Simulation summary

Within r²SCAN, CoFeGaV in No. 216 (+1.6% [001] uniaxial strain) (remark: doubtful) is found to have a magnetization M of 0.27 μ_B/atom.
Si<sub>8</sub>TaZr<sub>7</sub> in No. 8 was studied in TM, where its calculated bandgap energy equals 0.00 eV.
Ge<sub>4</sub>HfV<sub>6</sub>Zr in No. 38 (cell parameters taken from HfZrTi<sub>6</sub>Ge<sub>4</sub>) was studied in r²SCAN, where its near-Fermi-level density of states (DOS, window half-width ≈ 0.4 eV) equals 0.576 states/eV per atom.
Within r²SCAN, Al<sub>2</sub>O<sub>6</sub>PbZr in No. 155 is found to have a formation energy of -2.85 eV/atom.
Within HSEsol, La<sub>2</sub>Mg<sub>3</sub>O<sub>6</sub> in No. 160 is found to have an average electron effective mass of 0.56 mₑ.
PbPt<sub>2</sub>Sc in No. 63 was studied in MACE-MPA-0 (machine-learned potential), where its wavenumber of the lowest-lying optical phonon at the Brillouin zone centre (negative if imaginary) equals 49.73 1/cm.
Within PET-OMat-S (machine-learned potential), CuTiZr in No. 65 is found to have a K<sub>0</sub> of 107 GPa.
Hg3Zn3Se4Te2 in Cm (+1.6% biaxial strain in the (100) plane) was studied in HSE06, where its calculated bandgap energy equals 0.67 eV.
Within PBEsol, SbAl4N2As3 in I-4m2 (remark: doubtful) is found to have a near-Fermi-level density of states (DOS, window half-width ≈ 0.2 eV) of 0.330 states/eV per atom.
Within SevenNet-l3i5 (machine-learned potential), Co<sub>2</sub>Ni<sub>4</sub>PdPt in No. 115 is found to have a formation energy of -0.01 eV/atom.
Within PBEsol, Al<sub>5</sub>Cu<sub>3</sub>NiRh in No. 99 (biaxial ε<sub>∥</sub> = +2%, (100) plane) is found to have a near-Fermi-level density of states (DOS, window half-width ≈ 0.2 eV) of 0.307 states/eV per atom, a strain-induced change in total energy of 3.951 meV per atom and a direction-averaged in-plane stress σ<sub>ip</sub> (positive for tension) of 2.227 GPa.
BeCN<sub>2</sub> in No. 122 (biaxial ε<sub>∥</sub> = +1.5%, (001) plane) was studied in PBE0, where its calculated bandgap energy equals 6.72 eV.
In the lab, unstrained NbN (Fm-3m) shows a Debye temperature of 363 K (calorimetric, heat capacity). In the lab, unstrained NbN (hexagonal epsilon-NbN, P63/mmc) shows a longitudinal speed of sound of 8.77 km/s (ceramic, 300 K, ultrasonic interferometry) and a transverse speed of sound of 4.91 km/s (ceramic, 300 K, ultrasonic interferometry). Within MACE-MPA-0 (machine-learned potential), rock-salt niobium nitride (cell parameters taken from HfN) is found to have a speed of sound (longitudinal, polycrystalline) of 6.284 km/s, a polycrystalline transverse sound velocity of 2.675 km/s and a Debye temperature from elastic constants of 397.2 K.
Within r²SCAN, Cu<sub>3</sub>Sc<sub>3</sub>Se<sub>8</sub>Si in No. 81 is found to have an average electron effective mass of 0.65 mₑ.
Br<sub>6</sub>IK in No. 2 was studied in RS-DDH, where its calculated bandgap energy equals 3.30 eV.
When unstrained MgH2 (P42/mnm) is measured, the refractive index is 1.96 (at 589 nm, greatest principal value). γ-magnesium hydride (-1.6% [010] uniaxial strain) was studied in HSE06+BSE, where its refractive index n at 589 nm with electron-hole interaction equals 2.196.